Computed values

We ran HISS on intermetallic Sr₂CuAuIn₄ (space group Amm2, No. 38) and found that its mean atomic volume is 25.2 Å³ per atom.

When intermetallic NiRhAl₂ (space group Fm3̄m, No. 225) is calculated with AM05, the electronic density of states near the Fermi level (within about 0.2 eV) is 0.604 states/eV per atom and the mean carrier speed at the Fermi energy is 4.901 10⁵ m/s.

Experimentally, unstrained InSe (P63/mmc) has a band gap of 1.34 eV (single crystal, 17 K, optical absorption edge). We ran GW (G0W0@PBE) on beta-InSe (space group P6₃/mmc, No. 194) (biaxial ε_∥ = +1%, (0001) plane) and found that its calculated energy band gap is 0.86 eV.

When Mn₂IrRh₂PtAl₂ (space group P4̄m2, No. 115) (P4̄m2 configuration, 33% heteroatomic pairs) is calculated with HSE06, the electronic density of states near the Fermi level (within about 0.4 eV) is 0.135 states/eV per atom, the spin polarization P close to the Fermi level is 17.40 % and the maximum spin magnetic moment on a single atom is 4.182 Bohr magnetons.

When the lithium potassium lead chloride LiKPb₂Cl₆ (space group R3, No. 146) is calculated with HSE06, the strong optical absorption onset E_onset at 10 μm⁻¹ is 4.617 eV, the reflectance R at λ = 589 nm is 11.14 %, the real refractive index (589 nm) is 2.002, the imaginary part of the refractive index at 589 nm is 0.000, the real refractive index (193 nm) is 2.066 and the imaginary part of the refractive index at 193 nm is 1.463.

We ran PET-OMAD-S (machine-learned potential) on the zirconium titanium tantalum nitride ZrTiTa₂N₄ (space group Pmm2, No. 25) (biaxial ε_∥ = +1%, (001) plane) and found that its energy difference ΔE with respect to the unstrained lattice is 3.624 meV/atom and its average in-plane normal stress (+ tensile, − compressive) is 5.482 GPa.

When the rubidium magnesium manganese fluoride Rb₂MgMnF₆ (space group P4/mmm, No. 123) (biaxial ε_∥ = +1.5%, (001) plane) is calculated with LDA+U (remark: not the ground state), the maximum spin magnetic moment on a single atom is 4.549 Bohr magnetons.

When Na2CoS2 (space group Ibam) is calculated with PBEsol+DMFT, the calculated energy band gap is 2.00 eV.

We ran r²SCAN on the nickel tungsten phosphide NiWP₂ (space group P6₃/mmc, No. 194) and found that its bulk elastic modulus is 205 GPa.

We ran r²SCAN on the cadmium rhodium silicide CdRhSi₂ (space group P4/nmm, No. 129) and found that its electronic density of states near the Fermi level (within about 0.2 eV) is 0.282 states/eV per atom.

We ran M06-SX on black orthorhombic CsPbI₃ (biaxial ε_∥ = +0.75%, (001) plane) and found that its calculated smallest valence-to-conduction band gap at the same k-point is 3.526 eV.

We ran BEEF-vdW on intermetallic TiCu₅ (space group F4̄3m, No. 216) (uniaxial strain ε = +1.5% along [110]) and found that its electronic density of states near the Fermi level (within about 0.2 eV) is 0.714 states/eV per atom, its energy difference ΔE with respect to the unstrained lattice is 1.365 meV/atom and its longitudinal stress in uniaxial tension (+) or compression (−) is 2.270 GPa.

We ran HSE06 on Bi₂Ge₂O₇ (space group Fd3̄m, No. 227) (uniaxial strain ε = +1.2% along [001]) and found that its calculated smallest valence-to-conduction band gap at the same k-point is 4.403 eV, its hole effective mass (harmonic mean over directions) is 2.463 m_e, its energy difference ΔE with respect to the unstrained lattice is 1.210 meV/atom and its longitudinal stress in uniaxial tension (+) or compression (−) is 2.910 GPa.

When intermetallic Fe₃Zn (space group R3̄m, No. 166) (spin-restricted) is calculated with optB86b-vdW (remark: doubtful: it includes the strain energy of another functional's geometry), the energy difference E − E(FM start) is -6.72 meV per Fe atom.

We ran r2SCAN+rVV10 on Lu₄AsTe₃ (space group Cmmm, No. 65) and found that its calculated energy band gap is 0.00 eV.

We ran TASK on the lanthanum gallium nitride LaGaN₂ (space group P3₁21, No. 152) (uniaxial strain ε = -1.2% along [0001]) and found that its hole effective mass (harmonic mean over directions) is 1.241 m_e.